Li4Au2GaPb (space group No. 160), -1% biaxial strain parallel to (10-10) | PBE | lattice constant a: 4.572 Å | lattice constant c: 22.61 Å | density: 8.589 g/cm³ | mean distance to the nearest neighbour: 2.679 Å | shortest distance from Ga to its first shell of neighbours: 2.605 Å | longest distance from Ga to its first shell of neighbours: 2.788 Å
MoReS3Se (space group No. 6), +3% biaxial strain parallel to (001) | PBE+D3(BJ) | lattice constant a: 5.651 Å | lattice constant b: 3.229 Å | lattice constant c: 12.09 Å | density: 6.884 g/cm³ | mean distance to the nearest neighbour: 2.412 Å | shortest distance from S to its first shell of neighbours: 2.367 Å
W2GeSi3 (space group Cm), -3.6% biaxial strain in the (001) plane | PBE | lattice constant a: 8.302 Å | lattice constant b: 3.142 Å | lattice constant c: 6.613 Å | density: 10.84 g/cm³ | mean distance to the nearest neighbour: 2.568 Å | shortest distance from Ge to its first shell of neighbours: 2.574 Å
Cr2GaAs (space group No. 4) | PBEsol | lattice constant a: 4.691 Å | lattice constant b: 4.700 Å | lattice constant c: 4.756 Å | density: 7.879 g/cm³ | mean distance to the nearest neighbour: 2.382 Å | β of the conventional cell: 92.12 °
PtCo3SiS2 (space group R-3m), at 15 GPa | PBEsol | lattice constant a: 4.770 Å | lattice constant c: 12.81 Å | density: 9.161 g/cm³ | mean distance to the nearest neighbour: 2.229 Å | shortest distance from Co to its first shell of neighbours: 2.136 Å | longest distance from Co to its first shell of neighbours: 2.136 Å
TiAsCl (space group P3m1) | PBE+D3(BJ) | lattice constant a: 3.456 Å | lattice constant c: 5.915 Å | density: 4.294 g/cm³ | mean distance to the nearest neighbour: 2.500 Å | shortest distance from As to its first shell of neighbours: 2.475 Å | longest distance from As to its first shell of neighbours: 2.475 Å
tantalum pentoxide (space group No. 59), -0.75% biaxial strain parallel to (100) | PBE | lattice constant a: 3.893 Å | lattice constant b: 13.03 Å | lattice constant c: 3.876 Å | density: 7.465 g/cm³ | mean distance to the nearest neighbour: 1.945 Å | shortest distance from Ta to its first shell of neighbours: 1.908 Å; vs expt.: unstrained Ta2O5 (phase not stated): density 8.2 g/cm³ (given as specific gravity)
Ba2MnIr4Ge4 (space group No. 63) | PBE | lattice constant a: 11.30 Å | lattice constant b: 7.050 Å | lattice constant c: 11.61 Å
Cu2PbO2 (space group No. 15), -2.25% biaxial strain parallel to (010) | r²SCAN | lattice constant a: 7.963 Å | lattice constant b: 8.609 Å | lattice constant c: 5.871 Å | density: 8.184 g/cm³ | mean distance to the nearest neighbour: 1.928 Å | shortest distance from Pb to its first shell of neighbours: 2.275 Å; vs expt.: Cu2PbO2 (C2/c): a = 8.223, b = 8.289, c = 6.015 Å (diffraction, on the paper's own axes)
SrSc2HfO6 (space group No. 155) | PBEsol | lattice constant a: 5.608 Å | lattice constant c: 13.69 Å | density: 6.040 g/cm³ | mean distance to the nearest neighbour: 2.036 Å
RuNiCu2 (space group No. 8), +2% biaxial strain parallel to (100) | PBE | lattice constant a: 9.357 Å | lattice constant b: 2.586 Å | lattice constant c: 4.674 Å | density: 9.457 g/cm³ | mean distance to the nearest neighbour: 2.522 Å | shortest distance from Ni to its first shell of neighbours: 2.529 Å
HoNi2Sb2 (space group No. 129) | PBE | lattice constant a: 4.388 Å | lattice constant c: 10.07 Å
CsKCl2 (space group No. 166), pressurized to 2 GPa | PBEsol | lattice constant a: 4.460 Å | lattice constant c: 22.44 Å | density: 3.131 g/cm³ | mean distance to the nearest neighbour: 3.123 Å | shortest distance from Cs to its first shell of neighbours: 3.314 Å | longest distance from Cs to its first shell of neighbours: 3.314 Å
MgZn3O4 (space group No. 156), +1.5% strain applied along the [0001] axis | PBEsol | lattice constant a: 3.236 Å | lattice constant c: 10.52 Å | density: 4.951 g/cm³ | mean distance to the nearest neighbour: 1.976 Å | shortest distance from O to its first shell of neighbours: 1.964 Å | longest distance from O to its first shell of neighbours: 1.991 Å
Ga3PAs2 (space group No. 44) | PBEsol | lattice constant a: 3.950 Å | lattice constant b: 11.85 Å | lattice constant c: 5.582 Å | density: 4.960 g/cm³ | mean distance to the nearest neighbour: 2.388 Å
InBNP (space group No. 156) | PBEsol | lattice constant a: 3.340 Å | lattice constant c: 5.676 Å | density: 5.167 g/cm³ | mean distance to the nearest neighbour: 1.815 Å
TaVO5 (space group No. 107), pressurized to 12 GPa | PBE | lattice constant a: 5.082 Å | lattice constant c: 8.594 Å | density: 4.667 g/cm³ | mean distance to the nearest neighbour: 1.763 Å | shortest distance from Ta to its first shell of neighbours: 1.829 Å | longest distance from Ta to its first shell of neighbours: 1.898 Å
Al7GaN4P4 (space group No. 6) | PBEsol | lattice constant a: 6.008 Å | lattice constant b: 3.466 Å | lattice constant c: 11.47 Å | density: 3.049 g/cm³ | mean distance to the nearest neighbour: 2.050 Å | β of the conventional cell: 90.56 °
MoAl4 (space group No. 71), pressurized to 2 GPa | PBEsol | lattice constant a: 4.246 Å | lattice constant b: 5.513 Å | lattice constant c: 7.360 Å | density: 3.930 g/cm³ | mean distance to the nearest neighbour: 2.512 Å | mean distance from the Al site to its 7 nearest neighbours: 2.643 Å; vs expt.: MoAl4 (Cm) at ambient pressure: density 4.287 g/cm³ (X-ray)
Co4GeSi3 (space group No. 146), pressurized to 7.5 GPa | PBE | lattice constant a: 6.251 Å | lattice constant c: 7.715 Å | density: 7.491 g/cm³ | mean distance to the nearest neighbour: 2.313 Å | shortest distance from Ge to its first shell of neighbours: 2.349 Å | longest distance from Ge to its first shell of neighbours: 2.754 Å
MoS2, sheet | r²SCAN | lattice constant a: 3.183 Å | mean distance to the nearest neighbour: 2.406 Å | height between the outermost atoms: 3.105 Å | shortest distance from S to its first shell of neighbours: 2.406 Å | longest distance from S to its first shell of neighbours: 2.406 Å
TiMnSi (space group No. 62) | PBE | lattice constant a: 6.384 Å | lattice constant b: 3.408 Å | lattice constant c: 7.485 Å
Hg2SeTe (space group R3m) | PBE | lattice constant a: 4.571 Å | lattice constant c: 22.36 Å | density: 7.484 g/cm³ | mean distance to the nearest neighbour: 2.752 Å
lithium thiogallate (space group No. 164), +1.5% biaxial strain parallel to (0001) | PBEsol | lattice constant a: 3.568 Å | lattice constant c: 5.987 Å | density: 3.542 g/cm³ | mean distance to the nearest neighbour: 2.511 Å | shortest distance from S to its first shell of neighbours: 2.473 Å | longest distance from S to its first shell of neighbours: 2.623 Å; vs expt.: unstrained LiGaS2 (Pna21): density 2.94 g/cm³ (calculated X-ray density)